hcp elemental iron / r2SCAN (remark: doubtful) / V/N: 9.9 Å³/atom [experimental value: Fe (Im-3m): volume = 11.73 Å³/atom (diffraction)]
SrSnO3 (strontium tin oxide) [Imma] / HSE06@PBE / calculated band gap: 3.06 eV [experimental value: SrSnO3 (Pnma): band gap = 4.16 eV]
Co (cobalt metal) [Fm-3m] / PBEsol / net spin moment: 1.63 μB per atom [experimental value: saturation moment per atom = 1.7 μB (fcc, approximate value)]
Ga4Sb3P [P-43m], fixed Ga4As3P cell / PBE+D3(BJ) / calculated min. direct gap: 0.638 eV
LiCdSn [P63/mmc] / r2SCAN / average DOS within approximately ±0.2 eV of the Fermi level: 0.337 states/eV per atom
Pb3Zr2HfO9 [Amm2] / PBE+U / calculated min. direct gap: 2.780 eV
spinel Sc2MnSe4 / PBE / largest local spin magnetic moment μ_spin: 4.148 μ_B [experimental value: ordered moment = 3.57 μB (for Mn, 1.25 K, neutron powder diffraction)]
ZrMn4Al8 [I4/mmm], under 2 GPa pressure / r2SCAN / calculated band gap: 0.00 eV